First-principles data

- tetragonal Ni₆SiGe in P4/mmm, ε_[100] = +2%, uniaxial: PET-OMat-S (machine-learned potential) energy relative to the unstrained cell 2.671 meV/atom, uniaxial stress, positive in tension 3.893 GPa
- Mg2Zn2SSe3 in R3m, on the lattice of Cd2Zn2SSe3: DFT (PBEsol) mean electron effective mass 0.15 m_e
- rhombohedral GaIn₃AlN₅ in R3m: HSE06 hybrid DFT volume 14 Å³/atom
- monoclinic Ge₄SeTe₃ in Cm: rSCAN calculated smallest direct gap 0.490 eV
- triclinic NaZn₂AlSe₄ in P1: DFT (PBEsol) formation energy -0.8 eV/atom
- rhombohedral Zr₄CrN₅ in R-3m, ε_[0001] = +1.2%, uniaxial: TASK net magnetic moment 0.2 μB/atom
- orthorhombic ZrSiTe₄ in Cmc2₁, at a pressure of 1.5 GPa: r²SCAN+rVV10 volume 28 Å³/atom
- Ag2SiO3 in P212121, +0.8% uniaxial strain along [010]: r2SCAN meta-GGA volume 13 Å³/atom; vs experiment: unstrained Ag2SiO3 (P212121): volume = 13.35 Å³/atom (diffraction)